{"formula": "HfW2O8", "sg": "P-3m1", "case": "+0.8% biaxial strain in the (0001) plane", "xc": "rVV10", "remark": "doubtful: it relaxed to a cell whose proportions differ from the given one's by over 8%", "minimum optical phonon frequency ω_min at the Γ point (imaginary modes negative) [cm⁻¹]": 39.37}
{"formula": "wurtzite-derived BeSiN₂", "xc": "r²SCAN", "mean atomic volume [Å³/atom]": 8.3, "experimental value": "volume = 8.36 Å³/atom (diffraction)"}